Calculated properties

## NaLi3Zn2O4 [C2, monoclinic]
HSE06 results
theoretical E_gap: 3.9 eV

## KSnBr3 [R3c, rhombohedral]
HSE06 results
theoretical E_gap: 2.7 eV

## EuGa2 [P63/mmc]
r²SCAN results
theoretical E_gap: 0.0 eV

## ZnTiN2 [P3m1]
HSE06 results
theoretical E_gap: 2.2 eV

## CaPbP2Se6 [P21, monoclinic]
HSE06 results
theoretical E_gap: 2.8 eV

## La4Ti3O9S3 [P4/nmm, tetragonal]
r²SCANh results
theoretical E_gap: 1.7 eV

## K2NiCl6 [P4/mmm]
HSE06 results
theoretical E_gap: 3.8 eV

## PtBr4 [I-43m, cubic]
r²SCAN+rVV10 results
theoretical E_gap: 1.0 eV

## ThHfO4 [I41/a]
HSE06 results
theoretical E_gap: 6.5 eV

## BeSiF6 [R-3]
HSE06 results
theoretical E_gap: 10.9 eV

## YCrF6 [R-3, rhombohedral]
r²SCAN results
theoretical E_gap: 3.7 eV

## LiCa2Ga [Pmma, orthorhombic]
r²SCAN results
theoretical E_gap: 0.0 eV

## KNa2BO3 [Pmmn, orthorhombic]
HSE06 results
theoretical E_gap: 3.9 eV

## Lu4N2S3 [C2/m, monoclinic]
HSE06 results
theoretical E_gap: 2.4 eV

## β-BiI [C2/m, monoclinic]
r²SCAN+D3 results
theoretical E_gap: 1.0 eV
lab value: band gap 0.14 eV (ARPES on cleaved)

## CeScAs [I4/mmm]
r²SCAN results
theoretical E_gap: 0.0 eV

## ScUO4 [P4/mmm, tetragonal]
HSE06 results
theoretical E_gap: 2.0 eV

## PbO [P213, cubic]
HSE06 results
theoretical E_gap: 3.1 eV
lab value: PbO (tetragonal, P4/nmm): band gap 1.9 eV (indirect)

## Na3AlF6 [P21/c, monoclinic]
PBE0 results
theoretical E_gap: 10.0 eV

## Rb4AgAu3 [Im-3m, cubic]
HSE06 results
theoretical E_gap: 0.0 eV

## KLa2CuS6 [C2/c]
HSE06 results
theoretical E_gap: 2.4 eV
lab value: band gap 2.4 eV (powder, 295 K, diffuse reflectance)

## Nb3TeBr4Cl3 [P3m1, trigonal]
r²SCAN+rVV10 results
theoretical E_gap: 0.9 eV

## Ca2HgTeO6 [P21/c, monoclinic]
r²SCAN results
theoretical E_gap: 1.6 eV

## ScHfTi2N5 [Cm, monoclinic]
an optimally tuned hybrid with spin-orbit coupling results
theoretical E_gap: 1.4 eV

## LuTaO4 [I41/amd, tetragonal]
HSE06 results
theoretical E_gap: 5.9 eV

## La2NbSiN5 [Ima2, orthorhombic]
an optimally tuned hybrid with spin-orbit coupling results
theoretical E_gap: 1.8 eV

## RbNaTiO3 [Cmcm, orthorhombic]
HSE06 results
theoretical E_gap: 5.3 eV

## Cs2AgBi [Cmme, orthorhombic]
r²SCAN+rVV10 results
theoretical E_gap: 1.2 eV

## Li2PdO3 [C2/m, monoclinic]
QSGW results
theoretical E_gap: 4.2 eV
lab value: band gap 2.29 eV (UV-vis diffuse reflectance)

## K3P [P63/mmc, hexagonal]
PBE results
theoretical E_gap: 0.2 eV

## Y2Rh3Ir3B [R3m]
r²SCAN results
theoretical E_gap: 0.0 eV

## monoclinic Rb2MoO4
HSE06 results
theoretical E_gap: 6.0 eV